Hf2N2S in P6_3/mmc, ε_biax = -1.5% in the (0001) plane
functional: DFT-PBEsol
cell volume per atom: 13.6 Å³ per atom

CuNiCo2 in R3m
functional: EAM (force field)
cell volume per atom: 11.2 Å³ per atom

21R-silicon carbide in R3m, ε_biax = -2% in the (0001) plane
functional: GFN1-xTB (tight binding)
cell volume per atom: 10.9 Å³ per atom
experiment: unstrained SiC (P3m1): volume 10.34 Å³/atom (diffraction)

Bi3Sb2Te5 in R-3m, at 3 GPa
functional: DFT-PBEsol
cell volume per atom: 29.4 Å³ per atom

Al7Cu3Ir2Ru2 in P4mm, ε_biax = +2.4% in the (100) plane
functional: DFT-PBE
cell volume per atom: 13.9 Å³ per atom

ordered HfS0.25Se1.5Te0.25 in P3m1
functional: PBE+D3(BJ)
cell volume per atom: 24.3 Å³ per atom

ordered CsCaCl1.5Br1.5 in Pmm2
functional: DFT-PBEsol
cell volume per atom: 33.3 Å³ per atom

ordered In0.8Al0.2N in I4/mmm
functional: DFT (r2SCAN)
cell volume per atom: 11.9 Å³ per atom

B2NAs in P-4m2, -1% biaxial strain in the (110) plane
functional: DFT-PBEsol
cell volume per atom: 9.3 Å³ per atom

SnSi4CGe4 in R3m, at a pressure of 1 GPa
functional: GFN1-xTB (tight binding)
cell volume per atom: 20.8 Å³ per atom

NiFe7B4 in Amm2, at a pressure of 2.5 GPa
functional: DFT-PBE
cell volume per atom: 8.9 Å³ per atom

ordered GaAs0.25Sb0.75 in Cmmm
functional: DFT (r2SCAN)
cell volume per atom: 22.2 Å³ per atom

novgorodovaite (CaCH2O3Cl), ε_biax = -2% in the (001) plane
functional: DFT (r2SCAN)
cell volume per atom: 11.5 Å³ per atom
experiment: unstrained CaCH2O3Cl (C2/m): volume 11.88 Å³/atom (diffraction)

rock-salt zirconium carbide
functional: SCAN
cell volume per atom: 13.0 Å³ per atom
experiment: volume 12.98 Å³/atom (298 K, diffraction)

Ni6La2Ba4O13 in Fmmm
functional: PBE+U
cell volume per atom: 15.2 Å³ per atom

ZnCd2Te3 in P6_3mc
functional: bond-order (force field)
cell volume per atom: 31.8 Å³ per atom